Computed values

compound, symmetry, system, experiment, method, result
Sc2Au2ZnCu, "I4/mmm, No. 139", -, -, GGA-PBEsol, frequency of the lowest Γ-point optical mode (negative values denote imaginary frequencies) 40.49 cm⁻¹
HfV2Pd2, "Cmcm, No. 63", -, -, r²SCAN, density of states within about 0.4 eV of the Fermi energy 0.882 states/eV per atom; max. Γ phonon freq. (computed cell) 273.4 cm⁻¹; ΔE_mix vs. I4/mmm V3Pd2 and I4/mmm Hf3Pd2 37.10 meV atom⁻¹
LuVS4, "C2/c, No. 15", fixed LuNbS4 cell, -, SevenNet-0 (machine-learned potential), frequency of the lowest Γ-point optical mode (negative values denote imaginary frequencies) 40.93 cm⁻¹
Cu7Al, Fm-3m, on the lattice of Rh7Al, -, r²SCAN, density of states within about 0.2 eV of the Fermi energy 0.263 states/eV per atom
D022 vanadium trialuminide, -, +1.6% axial strain along [100] at fixed cross-section, -, HSE, density of states within about 0.2 eV of the Fermi energy 0.147 states/eV per atom; E(ε) − E(0) 2.789 meV atom⁻¹; uniaxial stress (tension positive) 3.827 GPa
WNi3, "Pm-3n, No. 223", -, -, r²SCAN, lattice parameter a 4.552 Å; theoretical density 12.67 g/cm^3; average nearest-neighbor distance 2.343 Å
CuNbO3, "R-3, No. 148", -, CuNbO3 (C2/m): volume = 13.54 Å³/atom (diffraction), GGA-PBEsol, V/N 11.1 Å³ per atom
Ti6TaMoGe4, "C2/m, No. 12", -, -, GGA-PBEsol, bulk modulus 156 GPa
TiTa4, "R-3m, No. 166", -, -, GGA-PBEsol, frequency of the lowest Γ-point optical mode (negative values denote imaginary frequencies) 92.01 cm⁻¹
NbRh2Zn, "I4/mmm, No. 139", -, -, GGA-PBEsol, "elastic modulus C13 206.2 GPa; elastic modulus C33 310.7 GPa; elastic modulus C44 106.9 GPa; direction-averaged Drude plasma frequency 4.928 eV; ħω_p,ab 3.199 eV; c-axis Drude plasma frequency 7.239 eV"
YAgTe2, "C2/m, No. 12", -, -, EV93, average high-frequency dielectric constant 11.90; static refractive index n(0) averaged over directions 3.450
CdP2O6, P-31m, -, -, DFT-LDA, me* 0.38 m_0